Simulation summary

When L10 MnPt is calculated with r²SCAN, the volume is 15 Å^3/atom. Experimentally, it has a volume of 14.66 Å³/atom (diffraction).

We ran GGA-PBE on Sm3InN (Pm-3m) and found that its modulus of rigidity (G) is 57 GPa and its tensile modulus is 138 GPa.

When Na5Ni3F18 (P312) is calculated with r²SCAN+U, the magnetization M is 0.0 μB/atom.

We ran r²SCANh on CdHfTeO6 (P321) and found that its magnetization M is 0.0 μB/atom.

When CsLiSO4 (P31c) is calculated with r²SCAN0, the calculated Eg is 8.4 eV.

When PbAl2O4 (P63) is calculated with GGA-PBE, the magnetization M is 0.0 μB/atom.

When V3Ge2Si4 (I4/mmm) is calculated with r²SCAN, the ΔEf is -0.3 eV/atom.

We ran r²SCAN on EuMg2Bi2 (P-3m1) and found that its highest magnetic moment on any atom is 6.96 μ_B, its magnetization is 0.00 T and its energy by which FM order is favored over the best competing order is -1 meV per magnetic atom. Measurements on it find a saturation moment per atom of 1.36 μB (trigonal CaAl2Si2-type, single crystal, 2 K, SQUID magnetometry).

We ran r²SCAN+rVV10 on KMg2PCl2 (P-3m1) and found that its ΔEf is -1.6 eV/atom.

When Al3CrO6 (R32) is calculated with HSE, the bandgap calculated with the HSE06 hybrid functional is 5.58 eV.

We ran r²SCAN on TaRe2B6 (R-3m) (no spin) and found that its ρ is 12.27 g cm⁻³, its cohesive energy per atom is 7.20 eV/atom and its electronic DOS g(EF) is 0.19 per eV per atom.

We ran r²SCAN+U on Fe6O5Cl8 (Cm) and found that its ρ is 2.79 g cm⁻³.

When LiBeAsO3 (P21) is calculated with HSE, the ΔEf is -2.0 eV/atom.

We ran r²SCAN on SrEu3O4 (Pm-3m) and found that its ΔEf is -3.0 eV/atom.

When tetragonal CsAuBr3 perovskite (I4/mmm) is calculated with r²SCAN+rVV10, the ΔEf is -1.0 eV/atom.

When Li3Hg (I4/mmm) is calculated with r²SCAN, the ΔEf is -0.3 eV/atom.

We ran PBEsol against the same mixture on Li2AgBi (F-43m) (compare: mixture) and found that its PBEsol energy relative to the mixture of competing phases is 8 meV/atom.

When Mg4O(SO4)3 (I-43m) is calculated with GGA-PBE, the magnetization M is 0.0 μB/atom.

When Mg2(OH)3Br (R-3m) is calculated with GGA-PBE, the ρ is 2.76 g cm⁻³, the formation energy ΔEcp relative to the most competing phases is -41 meV/atom and the cohesive energy per atom is 4.01 eV/atom.

When ordered Al2Te0.5S2.5 (Imm2) is calculated with HSEsol, the magnetization M is 0.0 μB/atom.

We ran r²SCAN+rVV10 on 1T-PtS2 (P-3m1) and found that its volume is 19 Å^3/atom. Experimentally, PtS2 (P-3m1) has a volume of 18.26 Å³/atom (diffraction).

When NaFeO2 (P41212) is calculated with r²SCAN, the ρ is 3.34 g cm⁻³, the formation energy ΔEcp relative to the most competing phases is 10 meV/atom and the cohesive energy per atom is 4.64 eV/atom. As measured, NaFeO2 (phase not stated) has a density of 4.05 g/cm³.

We ran GGA-PBE on Sc3Zr (Pm-3m) and found that its magnetization M is 0.0 μB/atom.

We ran r²SCAN+rVV10 on V3O2F4 (P41212) and found that its highest magnetic moment on any atom is 1.81 μ_B, its magnetization is 0.81 T and its energy by which FM order is favored over the best competing order is 77 meV per magnetic atom.

We ran HSE on Li2Mg(CO3)2 (R3) (no spin) and found that its calculated Eg is 6.0 eV.

When ordered W0.5Mo0.5Te2 (Pmma) is calculated with r²SCAN+rVV10, the magnetization M is 0.0 μB/atom.

We ran r²SCAN on Y2Mg3Ni2 (Cmmm) and found that its volume is 22 Å^3/atom.

We ran r²SCAN on SrMo6S8 (R-3) and found that its volume is 19 Å^3/atom. In the lab, it shows a volume of 18.84 Å³/atom (diffraction).

We ran r²SCAN on orthorhombic MnP (Pnma) and found that its ρ is 5.78 g cm⁻³, its cohesive energy per atom is 3.87 eV/atom and its electronic DOS g(EF) is 0.469 per eV per atom. In the lab, it shows a density of 5.71 g/cm³.

When La3O3TeI (P4/nmm) is calculated with r²SCAN+rVV10, the calculated Eg is 2.5 eV.

We ran G0W0 with the Bethe-Salpeter equation (from r²SCAN) on ZrNBr (R-3m) (remark: estimated for the indirect exciton, with the direct one at 2.73 eV) and found that its calculated optical energy gap from BSE on top of G0W0 is 2.22 eV.

When BeV2O6 (I4122) (no spin) is calculated with r²SCAN+U, the ΔEf is -2.3 eV/atom.